Computed values

At the DFT-r2SCAN level, Mn₅Be₇ (P-3m1) shows a formation energy of -0.1 eV per atom.

At the DFT-r2SCAN level, Mo₂SeI₂ (P1) (non-spin-polarized) shows a formation energy of -0.5 eV per atom.

At the r2SCAN+rVV10 level, CsKHgSe₂ (Pmc2₁) shows a formation energy of -1.0 eV per atom.

At the r2SCAN+rVV10 level, PbSiO3 (R-3) shows a formation energy of -2.3 eV per atom. In the lab, PbSiO3 (alamosite, P2/c) shows a formation enthalpy of -273.83 kcal/mol, or -2.3749 eV/atom.

At the DFT-PBE level, LiIrSi (P4/nmm) shows a formation energy of -0.6 eV per atom.

At the DFT-PBE level, Ta₅Ge₃B (P6₃/mcm) shows a formation energy of -0.5 eV per atom.

According to DFT-PBE, B₇O₉F₃ (R3) has a formation energy of -2.5 eV per atom.

According to DFT-PBE, Li₅BO₄ (Pmmn) has a formation energy of -2.1 eV per atom.

At the DFT-PBE level, Cs₄As₂O₇ (Cm) shows a formation energy of -1.6 eV per atom.

According to DFT-r2SCAN, Ba2AuAlSi2 (P-6m2) has a formation energy of -0.6 eV per atom.

According to DFT-r2SCAN, LiCuS (F-43m) has a formation energy of -0.8 eV per atom.

According to DFT-HSE06, LiBaSF (R-3m) has a formation energy of -2.6 eV per atom.

According to DFT-PBE, K₂TiTe₃ (Cmc2₁) has a formation energy of -0.9 eV per atom.

At the r2SCAN+U level, KFe₂F₆ (Imma) shows a formation energy of -2.7 eV per atom.

According to DFT-r2SCAN, Nb₃C₂ (P-3m1) has a formation energy of -0.6 eV per atom.

At the DFT-r2SCAN level, K₂CoAs₂ (Amm2) shows a formation energy of -0.4 eV per atom.

At the DFT-r2SCAN level, Zr₃Ti₃RuZn₂ (P-62m) shows a formation energy of -0.2 eV per atom.

At the DFT-r2SCAN level, Cs₂V₂HBr₅ (Ama2) shows a formation energy of -1.4 eV per atom.

According to r2SCAN+rVV10, Tl₅ScO₄ (P2₁/m) has a formation energy of -1.4 eV per atom.

At the DFT-r2SCAN level, Sr₅PdCd₂ (Fmmm) shows a formation energy of -0.3 eV per atom.

At the HSEsol level, K₂AuInSb₂ (Pmm2) shows a formation energy of -0.4 eV per atom.

At the PBE0 level, BeHfF₆ (Fm-3m) shows a formation energy of -3.6 eV per atom.

At the DFT-PBE level, CaB₂O₃F₂ (P31m) shows a formation energy of -2.9 eV per atom.

At the r2SCAN+rVV10 level, Tl₂ZnS₂ (Ibam) shows a formation energy of -0.6 eV per atom.

According to r2SCAN+rVV10, Bi₃Ni₆S₅ (Cm) has a formation energy of -0.3 eV per atom.

According to DFT-r2SCAN, Heusler LuNi₂Sn (Fm-3m) has a formation energy of -0.5 eV per atom.

According to DFT-r2SCAN, SrPt (Fd-3m) has a formation energy of -0.5 eV per atom.

According to DFT-r2SCAN, NiAs-type titanium monoantimonide (P6₃/mmc) has a formation energy of -0.6 eV per atom. Measurements on it find a formation enthalpy of -126.6 kJ/mol (powder, 298 K, high-temperature direct synthesis calorimetry).

At the DFT-PBE level, Sc₂TiCrC₄ (Immm) shows a formation energy of -0.4 eV per atom.

At the r2SCAN+U level, bismuth manganite (P2₁/c) shows a formation energy of -1.7 eV per atom.

At the r2SCAN+rVV10 level, Li₇Ag₅S₆ (C2) shows a formation energy of -0.9 eV per atom.

According to DFT-PBE, Sc₂IrAl (Fm-3m) has a formation energy of -0.7 eV per atom.